Simulation summary

crystal & symmetry & case & method & remark & result & observed \\
\hline
H₇NSSi₂ & #9 & +1.5% (001) biaxial strain, out-of-plane dimension fixed & LDA & doubtful & hole conductivity effective mass (directional harmonic mean) 1.792 mₑ & - \\
layered perovskite Nb₂O₇Sr₂ & #36 & ε_[100] = -2%, uniaxial & r2SCAN & - & lattice parameter a 3.885 angstrom; b-axis length 27.00 angstrom; lattice parameter c 5.813 angstrom; calculated density 5.153 g/cm3; mean nearest-neighbour (NN) spacing 2.005 angstrom; minimum first-shell distance around Sr 2.461 angstrom & Nb2O7Sr2 (Cmc21): a = 3.933, b = 26.726, c = 5.683 Å (on the paper's own axes); unstrained Nb2O7Sr2 (Cmc21): density 5.206 g/cm³ (from XRD lattice parameters) \\